DFT results

[HSE12s] 2H-MoTe2 (space group P63/mmc), +2.25% uniaxial strain along [1-100], other dimensions held: calculated direct band gap = 1.184 eV [lab value: unstrained MoTe2 (P63/mmc): smallest direct gap 1.03 eV (room-temperature photoluminescence)]
[PBE0] GaAsO4 (space group C2221), on the lattice of GaPO4: calculated direct band gap = 6.267 eV
[HSE] PNO (space group P3₂, #145): calculated direct band gap = 7.412 eV
[DD-r²SCANH] SrCa3S4 (space group P4/mmm), +1.5% uniaxial strain along [110]: calculated direct band gap = 4.204 eV
[LDA] ZrS3 (space group P21/m), -1.5% uniaxial strain along [010]: calculated direct band gap = 0.818 eV [lab value: unstrained ZrS3 (ZrSe3 type, P21/m): smallest direct gap 2.57 eV (single crystal, E perpendicular to b, optical absorption)]
[evGW@r²SCAN] SnSi₃ (space group P3m1, #156), -1% strain applied along the [0001] axis (remark: doubtful): calculated direct band gap = 0.786 eV
[B3PW91] Al₆P₅As (space group P4̄m2, #115), in the Ga₆P₅As lattice: calculated direct band gap = 2.674 eV
[HSE] Zn4S2SeTe (space group Pm), +1.6% uniaxial strain along [100], other dimensions held: calculated direct band gap = 1.865 eV
[HSE] SnSiO4 (space group I-4), +1.5% biaxial strain in the (001) plane: calculated direct band gap = 5.403 eV, E_strain = 0.406 meV atom⁻¹, average in-plane normal stress (+ tensile, − compressive) = 0.443 GPa
[r²SCAN] Si3Ge2Sn (space group P3m1) (remark: doubtful: the gap is so narrow that the bands may be crossed or inverted): calculated direct band gap = 0.213 eV
[SCAN+rVV10] ZnHfN₂ (space group P3m1, #156): calculated direct band gap = 2.979 eV
[HSE] Ag₃AuSe₂ (space group R3̄m, #166): calculated direct band gap = 2.404 eV [lab value: Ag3AuSe2 (I4132): band gap 0.9 eV (powder, diffuse reflectance)]
[BEEF-vdW] Cs₂BaCd₂Se₄ (space group C2/m, #12), +2.4% strain applied along the [100] axis: calculated direct band gap = 1.395 eV
[M08-SO] ZnHgTe₂ (space group P3m1, #156), -3% isotropic strain within the (112̄0) plane: calculated direct band gap = 2.268 eV
[r²SCAN] Cd₂Si₂P₃Sb (space group C2, #5), in the Cd₂Si₂P₃As lattice: calculated direct band gap = 0.961 eV
[r²SCAN] LuScGe₂O₇ (space group C2, #5): calculated direct band gap = 4.766 eV